Li$_7$Mg (P$\bar{6}$m2), Ag incorporated on the Mg sublattice (Ag$_\text{Mg}$), on 1 of 6 sublattice sites by PBE+D4 (remark: doubtful: it includes the strain energy of another functional's geometry) -> energy of substitution 0.08 eV
ordered Al$_{0.75}$Ga$_{0.25}$P (P$\bar{4}$3m) by GW (G₀W₀@PBE) -> calculated energy band gap 2.23 eV
Ti$_2$Si$_3$C$_5$ (P3m1) by DFT-r2SCAN -> calculated maximum bandgap in the neighbourhood of the Fermi energy 1.266 eV, calculated gap between the highest occupied and lowest unoccupied levels 1.266 eV
Co (Fm$\bar{3}$m) by DFT-PBE -> net magnetization 1.61 Bohr magnetons per atom [expt.: saturation moment per atom 1.7 μB (fcc, approximate value)]
rhombohedral BiI$_3$ (R$\bar{3}$), 2D form, 1 monolayer by DFT-HSE06 (remark: doubtful: the k-points may have missed a band edge, or a crossing of bands) -> calculated energy band gap 3.32 eV [expt.: BiI3 (6-layer polytype, R-3): band gap 2.8 eV (film, 1 layer, scanning tunnelling spectroscopy)]
sphalerite-type CdSe (110) surface, thickness t = 13.2 Å by DFT-PBEsol -> ionisation energy 5.75 eV [expt.: CdSe (phase not stated): ionisation energy 6.62 eV (single crystal, (110) face, 1x1 surface)]
NaYAsBr (R3m) by DFT (LDA) -> enthalpy of formation -1.43 eV atom⁻¹
LiInS2, (11-20) film, about 8 Å thick (on the ordered crystal's own axes), with Se for the outermost S by HSE06@PBE -> calculated direct gap E$_g$,dir 3.331 eV
ScInGa$_2$O$_6$ (R3) by DFT-r2SCAN -> Hill shear modulus 81.66 GPa, aggregate Young's modulus Y (VRH) 214.3 GPa, frequency of the highest optical mode at Γ in the computed cell 659.2 cm^-1, Voigt-Reuss-Hill Poisson ratio ν$_{VRH}$ 0.312, longitudinal sound velocity v$_l$ (polycrystalline) 7.014 km s⁻¹, S-wave velocity of the polycrystalline material 3.666 km s⁻¹
Hf$_2$Zr$_2$C$_3$N (R$\bar{3}$m), neutral Zr vacancy (V$_\text{Zr}$), cell size N$_{atoms}$ = 32 by MS2 -> average DOS within approximately ±0.4 eV of the Fermi level 0.246 states/eV per atom
Li2TeO4 (Cmcm) by PBE+D3(BJ) -> calculated energy band gap 2.30 eV
TiMoN$_2$ (P$\bar{3}$m1) by AM05 -> average DOS within approximately ±0.4 eV of the Fermi level 0.359 states/eV per atom
TlSbPF (R3m), Ge incorporated on the Sb sublattice (Ge$_\text{Sb}$), on 1 of 7 sublattice sites by DFT (LDA) -> calculated gap between the highest occupied and lowest unoccupied levels 0.000 eV
Si2CGe (P63mc), neutral Ge-on-C antisite, 32-atom cell, from the pure elements by PET-MAD-S 1.6 (machine-learned potential) -> formation energy 0.22 eV
Ru2RhAl3 (P-3m1) by rVV10 (remark: doubtful) -> average DOS within approximately ±0.4 eV of the Fermi level 0.521 states/eV per atom
Sc$_2$Al$_3$InN$_6$ (Cm) by vdW-DF-cx -> orientationally averaged effective hole mass (harmonic average) 0.735 m0, formation energy referenced to the C2/m phases of Sc$_5$InN$_6$ and Al$_5$InN$_6$ 75.48 meV atom⁻¹
C40 CrSi$_2$ (0001) surface, thickness t = 4.2 Å by DFT-r2SCAN -> maximum spin magnetic moment on a single atom 2.108 μB
chalcopyrite CuAlSe$_2$ (110) surface (I$\bar{4}$2d), thickness t = 10.0 Å by DFT (LDA) -> ionisation energy 5.61 eV
monoclinic GaAlO$_3$ (001) surface, thickness t = 22.4 Å by PBE+D4 (remark: doubtful: it includes the strain energy of another functional's geometry) -> specific surface energy 2.37 J m-2
double perovskite Ba$_2$ScNbO$_6$ (Fm$\bar{3}$m), K incorporated on the Ba sublattice (K$_\text{Ba}$), on 1 of 6 sublattice sites by MACE-MPA-0 (machine-learned potential) -> energy of substitution 3.56 eV
MoSeTe (Pm), 2D form, 1 monolayer by PET-OMAD-S+D3(BJ) (machine-learned potential) -> cleavage energy 0.88 J m-2
Mg$_2$GeSiN$_4$ (P2$_1$), O incorporated on the N sublattice (O$_\text{N}$) (site 4 of 4), on 1 of 16 sublattice sites by vdW-DF (remark: doubtful: it includes the strain energy of another functional's geometry) -> energy of substitution -0.53 eV
ordered Sn$_{0.2}$Si$_{0.8}$C (P3m1), neutral C vacancy (V$_\text{C}$) (site 4 of 5), cell size N$_{atoms}$ = 30 by DFT-PBE -> average outward displacement of the defect's nearest neighbors 0.058 Å, maximum host-atom displacement 0.192 Å
ordered Al$_{0.375}$In$_{0.625}$N (Cm) by DFT-PBE -> atomic volume 13.8 Å^3/atom